DFT results

r2SCAN+SOC gives orthorhombic NaYB4H16 (C2221, #20) an electronic band gap at the r2SCAN+SOC level of 6.40 eV. r2SCAN+SOC predicts that Ca2PbO4 (Pbam) has an electronic band gap at the r2SCAN+SOC level of 1.97 eV. As measured, it has a band gap of 2.94 eV (orthorhombic, powder). r2SCAN+SOC predicts that C17H15BrN2O2 (P-1) has an electronic band gap at the r2SCAN+SOC level of 2.98 eV. r2SCAN+SOC predicts that BeGeAsP (Cc) has an electronic band gap at the r2SCAN+SOC level of 0.91 eV. r2SCAN+SOC gives rhombohedral MgSrTe2 (R-3m, #166) an electronic band gap at the r2SCAN+SOC level of 1.98 eV. r2SCAN+SOC gives RbTlAl2Cl8 (R-3) an electronic band gap at the r2SCAN+SOC level of 4.89 eV. r2SCAN+SOC gives orthorhombic BiYbCa2Na3Sb2 (Amm2, #38) an electronic band gap at the r2SCAN+SOC level of 0.00 eV. r2SCAN+SOC predicts that rhombohedral RhScCa3O6 (R-3c, #167) has an electronic band gap at the r2SCAN+SOC level of 2.79 eV. r2SCAN+SOC predicts that trigonal AlMgAgCl6 (P-31c, #163) has an electronic band gap at the r2SCAN+SOC level of 3.70 eV. r2SCAN+SOC predicts that tetragonal WO3 (P-421m, #113) has an electronic band gap at the r2SCAN+SOC level of 2.31 eV. In the lab, WO3 (P21/c) shows a band gap of 2.8 eV (approximate). r2SCAN+SOC gives CsTlAg2Br6 (R3) an electronic band gap at the r2SCAN+SOC level of 0.36 eV. r2SCAN+SOC predicts that Cu3PSe2S2 (Pmn21) has an electronic band gap at the r2SCAN+SOC level of 0.80 eV.